Computed values

Calculations on ZrCu2Au in Fm-3m with GGA-PBE (remark: without LO-TO splitting) yield a highest phonon wavenumber at q = 0 (without LO–TO splitting) of 209 cm-1. With LDA, we obtain for Cr3MoN2 in Imm2 a ΔHf of -0.59 eV atom⁻¹. With GW (G0W0@PBE), we obtain for zinc-blende germanium carbide (biaxial ε∥ = -1%, (001) plane) a calculated band gap of 2.20 eV. Calculations on ordered Ge0.5Si2.5N4 in Pm (uniaxial strain ∥ [100]: +1%) with GFN1-xTB (tight binding) yield an average volume per atom of 11.6 Å3/atom. With PW91, we obtain for fcc cobalt (ISPIN = 1) an average DOS within approximately ±0.4 eV of the Fermi level of 2.299 states/eV per atom. With optB88-vdW, we obtain for Ti3VC2N2 in Cm an average DOS within approximately ±0.2 eV of the Fermi level of 0.428 states/eV per atom. Calculations on a two-dimensional (2D) nanosheet of Cr3Se4 with GGA-PBEsol yield an a-axis length of 3.590 Å, a mean nearest-neighbour (NN) spacing of 2.500 Å, an out-of-plane distance between the outermost atoms of 9.028 Å, a shortest Se–X distance (X in the first shell) of 2.436 Å and a largest Se–ligand distance in the first coordination shell of 2.674 Å. With GGA-PBE, we obtain for GeSi13 in R3m (uniaxial strain ∥ [1-100]: -3%) an average volume per atom of 20.3 Å3/atom. With GGA-PBE, we obtain for Mg2BiSbN4 in I-4m2 a ΔHf of -0.01 eV atom⁻¹. Calculations on trititanium aluminide in I4/mmm with GGA-PBEsol yield an average volume per atom of 16.2 Å3/atom. In experiments on Ti3Al (P63/mmc), the volume is 16.72 Å³/atom (300 K, diffraction). Calculations on MgSn5As4 in P-42m with PET-OMAD-S (machine-learned potential) yield an average volume per atom of 29.4 Å3/atom. With SevenNet-0 (machine-learned potential), we obtain for Mn2CoO3 in P-3m1 (remark: without LO-TO splitting) a highest phonon wavenumber at q = 0 (without LO–TO splitting) of 426 cm-1. With Tersoff (force field), we obtain for Ge2Si in I-4m2 (remark: without LO-TO splitting) a highest phonon wavenumber at q = 0 (without LO–TO splitting) of 441 cm-1. With HSE06@PBE, we obtain for Li2GeMoO6 in R-3 a calculated minimum direct energy gap of 4.366 eV. Calculations on Ti3P2Te3 in P-62m with GGA-PBE yield an average volume per atom of 20.1 Å3/atom. Calculations on cubic Mn3Ga in Fm-3m (+4.5% uniaxial strain along [110]) with r²SCAN yield a magnetization M of 0.29 μ_B/atom. In the lab, Mn3Ga (cubic D0_3, Fm-3m) shows a saturation moment per atom of 0.133 μB (film, 300 K, on V-buffered MgO, possible atomic disorder).